{"formula": "double perovskite La2CuIrO6", "sg": "P-1", "xc": "r2SCAN meta-GGA", "minimum copper–oxygen bond distance d_min [Å]": 1.98, "minimum iridium–oxygen bond distance d_min [Å]": 2.00, "minimum lanthanum–oxygen bond distance d_min [Å]": 2.41}
{"formula": "Y2Mo4O15", "sg": "P21/c", "xc": "r2SCAN shifted to the HSE06 gap", "refractive index n (λ → ∞)": 1.97, "optical dielectric constant": 3.88, "real part of the complex refractive index at 589 nm": 2.02, "double refraction at long wavelengths": 0.062, "optical anisotropy Δn (589 nm)": 0.065, "Abbe coefficient": 27}
{"formula": "CrPSe2S2", "sg": "No. 12", "xc": "r2SCAN+rVV10", "magnetic moment per atom [μ_B/atom]": 0.00}
{"formula": "C14H10CdN6S2", "sg": "No. 2", "xc": "r2SCAN+SOC", "r2SCAN band gap with spin-orbit coupling [eV]": 2.13}
{"formula": "UMgF6", "sg": "No. 225", "xc": "r2SCAN+U", "mean Bader atomic volume of magnesium [Å^3]": 4.5, "mean Bader atomic volume of uranium [Å^3]": 17.7, "mean Bader atomic volume of fluorine [Å^3]": 17.3}
{"formula": "Ni2In-type EuH2", "xc": "r2SCAN meta-GGA", "reflectance at 450 nm [%]": 11, "reflectance at 550 nm [%]": 18, "reflectance at 633 nm [%]": 22, "reflectance at 650 nm [%]": 23}
{"formula": "CrCaLi2O4", "sg": "No. 121", "xc": "r2SCAN+U", "minimum chromium–oxygen bond distance d_min [Å]": 1.78, "minimum lithium–oxygen bond distance d_min [Å]": 1.96, "minimum calcium–oxygen bond distance d_min [Å]": 2.38}
{"formula": "C3H10N10O2", "sg": "P-1", "xc": "r2SCAN+rVV10", "mean atomic volume [Å3/atom]": 8.5, "measured": "volume = 9.01 Å³/atom (173 K, diffraction)"}